Simulation summary

- MoV3O8 (No. 12): PBEsol volume 10.0 Å³/atom
- Ba2TiSnO6 (No. 99): PBEsol+U calculated smallest direct gap 2.934 eV
- ordered Hg0.5Zn0.5S (No. 156), pressure: 3 GPa: GLLB-SC calculated smallest direct gap 1.139 eV
- CsCoCrF6 (No. 12): PBE+U net moment 0.33 μB/atom
- MnFeCo2 (No. 10): PBEsol energy of formation 0.10 eV/atom
- ordered In0.75Ga0.25N (No. 156): SevenNet-l3i5 (machine-learned potential) volume 15.0 Å³/atom
- A15 V3Sn, ε_biax = +1.5% in the (001) plane, all other strains zero: r²SCAN density of states within about 0.2 eV of the Fermi level 1.301 states/eV per atom
- A15 V3Si (Pm-3n), +1% biaxial strain in the (001) plane: PBEsol density of states within about 0.2 eV of the Fermi level 1.411 states/eV per atom, energy relative to the unstrained cell 1.018 meV/atom, mean in-plane stress, positive in tension 2.438 GPa
- D022 vanadium trialuminide: PBEsol (remark: without LO-TO splitting) top optical phonon 392 cm-1
- copper diarsenate (No. 12): PBEsol (remark: not the ground state) density of states within about 0.4 eV of the Fermi level 0.193 states/eV per atom, spin polarisation near the Fermi level -5.74 %, largest spin moment on one atom 0.564 μB
- BaNi2GeAs (No. 12): PBE (remark: doubtful: it includes the strain energy of another functional's geometry) energy of formation -0.51 eV/atom
- Ga2AlPAs2 (I-4m2): PW91 (remark: doubtful: it includes the strain energy of another functional's geometry) energy of formation -0.42 eV/atom
- Co2ZrSi2 (I4/mmm), +2.25% shear strain between [100] and [001]: PBEsol mean distance to the nearest neighbour 2.338 Å, shortest distance from Si to its first shell of neighbours 2.211 Å, longest distance from Si to its first shell of neighbours 2.343 Å
- Tl2N2O3S3 (Pm): revPBE mean electron mass 1.12 m_e
- Mg2GeSiN4 (No. 7): r²SCAN (remark: doubtful: it includes the strain energy of another functional's geometry) energy of formation -1.09 eV/atom
- NiCu4 (R-3m), -1.2% uniaxial strain along [0001]: WC density of states within about 0.2 eV of the Fermi level 0.470 states/eV per atom
- iron palladium (No. 166): PET-OMat-S (machine-learned potential) lowest optical phonon at the zone centre (negative if imaginary) 109.3 cm⁻¹
- ordered InSe0.875S0.125 (No. 156): MACE-MPA-0+D3(BJ) (machine-learned potential) energy of formation -0.51 eV/atom
- Pb2HgGa2O6 (No. 166): PBEsol (remark: doubtful) hole mass (harmonic mean over directions) 1.994 m_e
- indium(II) telluride (No. 194), keeping the InSe lattice: r2SCAN+D3(BJ) calculated smallest direct gap 1.614 eV; vs experiment: unstrained InTe (I4/mcm): band gap = 0.22 eV (polycrystal, optical absorption)
- Ti2PtNiSi4 (No. 6), (001) plane strained biaxially by +1.6%: PBE calculated band gap 0.00 eV
- InNbO2Te2 (No. 4), uniaxially strained by -2% along [001]: PET-OMat-S (machine-learned potential) volume 22.6 Å³/atom
- PdNi3Ge4 (No. 6): PBEsol lattice constant a 5.424 Å, lattice constant b 3.470 Å, lattice constant c 5.875 Å, density 8.604 g/cm³, mean distance to the nearest neighbour 2.363 Å, β of the conventional cell 90.22 °
- ordered Ge2.5Si0.5N4 (No. 166), (0001) plane strained biaxially by -3%: PBE calculated band gap 2.14 eV